{"formula": "Ag15Pd2Ir15S32", "sg": "R-3m, rhombohedral", "xc": "r2SCANh", "formation enthalpy [eV/atom]": -0.4}
{"formula": "ZnGa14GeN16", "sg": "P-4m2, tetragonal", "xc": "r2SCANh", "formation enthalpy [eV/atom]": -0.6}
{"formula": "Al2B7C8N3", "sg": "Amm2", "xc": "r2SCAN", "formation enthalpy [eV/atom]": -0.3}
{"formula": "RaZn2As2", "sg": "I4/mmm, tetragonal", "xc": "r2SCAN+rVV10", "formation enthalpy [eV/atom]": -0.8}
{"formula": "Mo3SeF24", "sg": "Fm-3m, cubic", "xc": "optB86b-vdW", "formation enthalpy [eV/atom]": -2.3}
{"formula": "Ni2Cu2Zn3Ge", "sg": "Pmmn, orthorhombic", "xc": "r2SCAN+rVV10", "formation enthalpy [eV/atom]": -0.2}
{"formula": "Mg2Be6Te3Se5", "sg": "P1, triclinic", "xc": "r2SCAN+rVV10", "formation enthalpy [eV/atom]": -0.9}
{"formula": "LaCoGe", "sg": "P4/nmm", "xc": "PBEsol", "formation enthalpy [eV/atom]": -0.6}
{"formula": "BaCd2BeO4", "sg": "I-42m, tetragonal", "xc": "HSE06", "formation enthalpy [eV/atom]": -1.8}
{"formula": "KNbO3", "sg": "P-1, triclinic", "observed": "KNbO3 (orthorhombic perovskite, Amm2): formation enthalpy = -1336 kJ/mol (powder, 298 K, oxide melt solution calorimetry with thermochemical cycle)", "xc": "r2SCAN", "formation enthalpy [eV/atom]": -2.7}
{"formula": "RbPrSe4", "sg": "P4/nbm, tetragonal", "xc": "r2SCAN+rVV10", "formation enthalpy [eV/atom]": -1.4}
{"formula": "W2N3", "sg": "P63/mmc", "xc": "r2SCAN+rVV10", "formation enthalpy [eV/atom]": -0.2}